Calculated properties

When Sn2Se3 (R-3m) is calculated with hybrid DFT (HSE06), the electronic density of states near the Fermi level (within about 0.2 eV) is 0.120 states/eV per atom. When K2NiF4-type Ca<sub>2</sub>GeO<sub>4</sub> (I4/mmm) is calculated with SCAN, the average electron effective mass is 0.43 mₑ. We ran LAK on K<sub>2</sub>SrPbSn<sub>2</sub>O<sub>7</sub> (P3) and found that its hole conductivity effective mass (directional harmonic mean) is 5.126 mₑ and its median ħω of optical transitions is 7.320 eV. In experiments on C24H16 (P21), the optical gap is 2.21 eV (film, UV-vis absorption onset). When C<sub>24</sub>H<sub>16</sub> (P2<sub>1</sub>) (at 4 GPa) is calculated with HISS, the calculated band-gap energy is 1.12 eV. When SrNiPdGe (P-6m2) is calculated with SevenNet-0 (machine-learned potential) (remark: without LO-TO splitting), the highest phonon wavenumber at q = 0 (without LO–TO splitting) is 219 cm⁻¹. We ran hybrid DFT (HSE06) on Zr<sub>2</sub>Ag<sub>2</sub>ZnF<sub>14</sub> (C2/m) and found that its ΔE<sub>f</sub> is -2.82 eV atom⁻¹. When Pd3InSn2 (P6/mmm) is calculated with MACE-MPA-0 (machine-learned potential) (remark: without LO-TO splitting), the highest phonon wavenumber at q = 0 (without LO–TO splitting) is 202 cm⁻¹. We ran DFT-LDA on NaLiZnTe<sub>2</sub> (I-4m2) (remark: doubtful: the cell is unstable against strain in DFT) and found that its C<sub>11</sub> is 72.54 GPa, its C<sub>12</sub> is 8.99 GPa, its C<sub>13</sub> is 15.87 GPa, its C<sub>33</sub> is 73.72 GPa and its C<sub>44</sub> is -8.87 GPa. When NiVO<sub>4</sub> (C2/m) (+1.5% uniaxial strain along [010]) is calculated with hybrid DFT (HSE06), the magnetic moment is 0.17 Bohr magnetons per atom. When BiSbSe4 (P-1) is calculated with HSE06+D3, the cell volume per atom is 29.0 Å^3/atom. When Y<sub>4</sub>CuZn (P4/mmm) is calculated with vdW-DF-C09, the cell volume per atom is 24.1 Å^3/atom. When Fe<sub>5</sub>Ir (Amm2) (+0.75% shear strain between [100] and [001]) is calculated with hybrid DFT (HSE06) (remark: doubtful), the highest spin magnetic moment among all atomic sites is 3.039 Bohr magnetons. We ran PET-MAD-S 1.6 (machine-learned potential) on C11H24Cl6In2Te2 (P-1) (remark: doubtful: it includes the strain energy of another functional's geometry) and found that its ΔE<sub>f</sub> is -0.35 eV atom⁻¹. We ran MACE-MPA-0 (machine-learned potential) on Li<sub>7</sub>Ni<sub>2</sub> (P-31m) and found that its ΔE<sub>f</sub> is 0.07 eV atom⁻¹. When SbCl5 (P63/mmc) is calculated with HSE06+BSE, the binding energy of the lowest zero-momentum exciton is 1.970 eV and the excitation energy of the lowest-lying bright excitonic state is 1.978 eV. When Sr<sub>2</sub>CaMgCl<sub>8</sub> (Cmmm) is calculated with MACE-MPA-0 (machine-learned potential), the bulk modulus B<sub>0</sub> is 30 GPa.